First-principles data

compound & symmetry & system & method & volume [Å³/atom] & experimental value \\
\hline
InGa$_{3}$P$_{2}$As$_{2}$ & Cm, #8 & - & HSE06 & 22.9 & - \\
stannic oxide & Pnma, #62 & - & PBEsol & 11.7 & SnO2 (P42/mnm): volume = 11.91 Å³/atom (diffraction) \\
NiPdAgIn & Pmmm & - & r2SCAN & 15.5 & - \\
Ba$_{2}$TiOS$_{3}$ & Immm, #71 & - & r2SCAN & 22.6 & - \\
dicobalt silicide & Fm$\bar{3}$m, #225 & - & optB86b-vdW & 12.0 & Co2Si (Pnma): volume = 10.89 Å³/atom (diffraction) \\
In$_{3}$Al$_{2}$AsSb$_{4}$ & R3m, #160 & - & optB88-vdW & 32.3 & - \\
Sr$_{2}$CdO$_{3}$ & Immm, #71 & - & TM & 15.8 & - \\
Si3GeS4Se4 & P1 & - & r2SCAN+D3(BJ) & 25.3 & - \\
YInS2 & P63/mmc & - & HSE06 & 25.7 & - \\
TaSi & P$\bar{6}$m2, #187 & - & HSE12s+SOC & 15.7 & - \\
Zr$_{3}$NiIn$_{2}$ & P$\bar{3}$m1, #164 & - & r2SCAN & 20.4 & - \\
Zn$_{8}$S$_{6}$SeTe & R3m, #160 & - & Stillinger-Weber (force field) & 21.5 & - \\
Cd3ZnS4 & P-43m & at 6 GPa & SG4 & 21.5 & - \\
MgZnO$_{2}$ & P4/mmm, #123 & ε_[110] = +3%, uniaxial & BEEF-vdW & 10.2 & - \\
MnCo & Pmma & - & optB88-vdW & 10.3 & - \\
barium disulfide & I4/mcm, #140 & - & PET-OMAD-S (machine-learned potential) & 26.6 & BaS2 (C2/c): volume = 29.04 Å³/atom (diffraction) \\